DFT results

1T-HfSe2 in P-3m1
functional: PBE+D3(BJ)
theoretical band gap: 0.25 eV
experimental value: band gap 1.13 eV (CdI2 type, indirect, optical absorption)

C40 WSi2, biaxially strained by +1.5% in the (10-10) plane
functional: DFT (LDA)
remark: doubtful: the gap is so narrow that the bands may be crossed or inverted
theoretical band gap: 0.03 eV
experimental value: WSi2 (hexagonal, P6222): band gap 0.4 eV (film, thermal gap from intrinsic region above 800 K, metastable phase, sheet resistivity vs temperature)

WS2 (tungsten sulfide) in P21/c, -2% uniaxial strain parallel to [001]
functional: GFN1-xTB (tight binding)
theoretical band gap: 0.00 eV
experimental value: unstrained WS2 (2H, P63/mmc): band gap 1.3 eV (bulk)

Na2HCl in R-3m, biaxially strained by -1% in the (10-10) plane
functional: HSE06@PBE
theoretical band gap: 4.95 eV

ordered Sn0.25Ge0.25Si0.5O2 in Pm, biaxially strained by +1% in the (010) plane
functional: HSE06@PBE
theoretical band gap: 3.71 eV

Sn2GeSi in Pmm2, +1.5% biaxial strain in the (100) plane
functional: rSCAN
theoretical band gap: 0.00 eV

GeZrO3 in Pm-3m
functional: vdW-DF-cx
theoretical band gap: 1.39 eV

GaAlNSb in R3m
functional: DFT (r2SCAN)
theoretical band gap: 0.00 eV

ordered Al1.5Ga0.5O3 in R3
functional: HSE06@PBE
theoretical band gap: 6.65 eV
experimental value: Al1.5Ga0.5O3 (alloy, R-3c): band gap 7.88 eV (film, XPS energy-loss onset)

HgBa2CuO4 (mercury barium copper oxide) in P4/mmm, biaxially strained by -3% in the (001) plane
functional: BLYP
theoretical band gap: 0.00 eV

CdSnGe2O7 in C2
functional: GW (G0W0@PBEsol)
theoretical band gap: 3.73 eV

Ge2In2O5 in P-3m1
functional: HSE06@PBE
theoretical band gap: 1.06 eV

rock-salt CdS
functional: PBE+SOC
theoretical band gap: 0.24 eV
experimental value: CdS (wurtzite, P63mc): band gap 2.41 eV (direct)

YInN2 (yttrium indium nitride) in P4/mmm, under biaxial strain of +2% in the (001) plane, other dimensions fixed
functional: DFT-PBEsol
theoretical band gap: 0.00 eV

ordered Hf0.5Zr0.5O2 in P-4m2, biaxially strained by +3% in the (001) plane
functional: HSE06@PBE
theoretical band gap: 5.68 eV

AlSb (aluminum antimonide)
functional: GW (G0W0@PBE)
theoretical band gap: 1.73 eV
experimental value: band gap 1.63 eV (zincblende)

Y3AlO6 (yttrium aluminum oxide) in R3, biaxially strained by +0.8% in the (0001) plane
functional: HSE06@PBE
theoretical band gap: 6.29 eV

TaNbO5 (tantalum niobium oxide) in Pmc21, biaxially strained by +1.5% in the (010) plane
functional: DFT-PBE
theoretical band gap: 2.60 eV

ordered In1.5Al0.5O3 in R3, +1.8% [1-100]/[0001] shear strain
functional: PBE0@PBE
theoretical band gap: 3.77 eV

intermetallic ThGa in Pm-3m
functional: DFT (r2SCAN)
theoretical band gap: 0.00 eV

orthorhombic MgSiN2 in Pna21
functional: DFT (LDA)
theoretical band gap: 4.31 eV
experimental value: band gap 5.6 eV (X-ray emission and absorption)

ordered AlIn0.5Ga0.5O3 in P-6m2, constrained to the Sc2InGaO6 lattice
functional: RPBE
theoretical band gap: 1.36 eV

wurtzite ZnTe in P63mc, uniaxially strained by -3% along [0001], zero transverse strain
functional: DFT-PBE
theoretical band gap: 1.33 eV
experimental value: ZnTe (P63mc): band gap 2.3 eV (nanostructure, micro-photoluminescence of single nanowires at room temperature)

Ag2CO3 in C2/m, constrained to the Na2CO3 lattice
functional: HSE06@PBE
theoretical band gap: 2.20 eV
experimental value: unstrained Ag2CO3 (monoclinic, P21/m): band gap 2.5 eV

Mg2CdIn2SiO8 in Cm, biaxially strained by +1.6% in the (001) plane
functional: PW91
theoretical band gap: 1.41 eV

TiSiC2 in P63mc, constrained to the HfSiC2 lattice
functional: PBE0
theoretical band gap: 2.66 eV

TiWIr2 in P4/mmm
functional: SCAN
theoretical band gap: 0.00 eV

intermetallic Ni5Zn2Al3 in P4/mmm, under biaxial strain of +2% in the (100) plane, other dimensions fixed
functional: rev-vdW-DF2
theoretical band gap: 0.00 eV

ordered GeSe0.5Te0.5 in R-3m
functional: HSE06@PBE
theoretical band gap: 0.45 eV

VNb2TaSe8 (vanadium niobium tantalum selenide) in Cmmm
functional: DFT-PBE
theoretical band gap: 0.00 eV

rock-salt AlN, biaxially strained by -2% in the (001) plane
functional: PBEsol+D3(BJ)
theoretical band gap: 4.67 eV
experimental value: unstrained AlN (P63mc): band gap 6.1 eV (direct)

Ga5P2As2Sb in Cm, +2% biaxial strain in the (001) plane
functional: HSE06@PBE
theoretical band gap: 1.17 eV